monoclinic Ga$_5$In$_3$Se$_7$Te in Cm, under biaxial strain of +2.4% in the (100) plane by PBE+D3(BJ) → lattice parameter along the a axis 32.95 angstrom, b lattice parameter 3.994 angstrom, unit cell dimension c 6.925 angstrom, ρ$_{calc}$ 5.117 g/cc, average nearest-neighbor distance 2.538 angstrom, distance from tellurium to the closest atom in its first coordination shell 2.657 angstrom
4H-Ag in P63/mmc, +2.4% biaxial strain in the (0001) plane by PBEsol → lattice parameter along the a axis 2.940 angstrom, unit cell dimension c 9.158 angstrom, ρ$_{calc}$ 10.45 g/cc, average nearest-neighbor distance 2.850 angstrom, distance from silver to the closest atom in its first coordination shell 2.850 angstrom, longest center-to-vertex distance in the Ag coordination polyhedron 2.940 angstrom [lab value: unstrained Ag (P63/mmc): a = 2.886, c = 10 Å (diffraction); unstrained Ag (cubic, Fm-3m): density = 10.49 g/cm³]
rock-salt BrLi by PBEsol → lattice parameter along the a axis 5.411 angstrom, ρ$_{calc}$ 3.641 g/cc, average nearest-neighbor distance 2.705 angstrom [lab value: a = 5.5 Å (rock-salt, powder X-ray diffraction), density = 3.464 g/cm³ (NaCl structure)]
tetragonal chromium tantalum oxide (CrTaO$_4$) in I4$_1$md by PBEsol → lattice parameter along the a axis 6.577 angstrom, unit cell dimension c 5.969 angstrom, ρ$_{calc}$ 7.639 g/cc, average nearest-neighbor distance 1.943 angstrom, distance from chromium to the closest atom in its first coordination shell 1.958 angstrom, longest center-to-vertex distance in the Cr coordination polyhedron 2.013 angstrom
O3-NaRhO2 in R-3m by PBEsol → lattice parameter along the a axis 3.122 angstrom, unit cell dimension c 15.23 angstrom, ρ$_{calc}$ 6.119 g/cc, average nearest-neighbor distance 2.138 angstrom, distance from sodium to the closest atom in its first coordination shell 2.372 angstrom, longest center-to-vertex distance in the Na coordination polyhedron 2.372 angstrom [lab value: a = 3.097, c = 15.527 Å (diffraction)]
trigonal Te in P3221 by PBE → lattice parameter along the a axis 4.518 angstrom, unit cell dimension c 5.957 angstrom, ρ$_{calc}$ 6.035 g/cc, average nearest-neighbor distance 2.889 angstrom, distance from tellurium to the closest atom in its first coordination shell 2.889 angstrom, longest center-to-vertex distance in the Te coordination polyhedron 2.889 angstrom [lab value: a = 4.45, c = 5.93 Å (298 K), density = 6.25 g/cm³ (metallic, 293 K)]
trigonal HgN$_2$Si in P3m1, under 2.5 GPa by PBE → lattice parameter along the a axis 3.112 angstrom, unit cell dimension c 5.938 angstrom, ρ$_{calc}$ 8.561 g/cc, average nearest-neighbor distance 1.856 angstrom, distance from nitrogen to the closest atom in its first coordination shell 1.634 angstrom, longest center-to-vertex distance in the N coordination polyhedron 1.910 angstrom
FeNbSb half-Heusler by PBEsol → lattice parameter along the a axis 5.887 angstrom, ρ$_{calc}$ 8.807 g/cc, average nearest-neighbor distance 2.549 angstrom [lab value: a = 5.949 Å (polycrystal, 95.1% dense, X-ray diffraction)]
trigonal GeSi$_2$ in P$\bar{3}$m1, under biaxial strain of -3.6% in the (0001) plane by PBEsol → lattice parameter along the a axis 3.761 angstrom, unit cell dimension c 9.733 angstrom, ρ$_{calc}$ 3.588 g/cc, average nearest-neighbor distance 2.338 angstrom, distance from germanium to the closest atom in its first coordination shell 2.371 angstrom, longest center-to-vertex distance in the Ge coordination polyhedron 2.393 angstrom
LiSr3VO6 in R-3c by PBE+U → lattice parameter along the a axis 9.671 angstrom, unit cell dimension c 11.06 angstrom
tetragonal chromium tantalum nitride (CrTaN$_2$) in P4/mmm, AFM, alternating (001) planes by PBE → lattice parameter along the a axis 3.065 angstrom, unit cell dimension c 4.257 angstrom, ρ$_{calc}$ 10.84 g/cc, average nearest-neighbor distance 2.128 angstrom
orthorhombic CHf$_4$N$_2$ in Cmme, under 5 GPa by r2SCAN → lattice parameter along the a axis 6.379 angstrom, b lattice parameter 9.078 angstrom, unit cell dimension c 6.378 angstrom, ρ$_{calc}$ 13.56 g/cc, average nearest-neighbor distance 2.222 angstrom, distance from hafnium to the closest atom in its first coordination shell 2.176 angstrom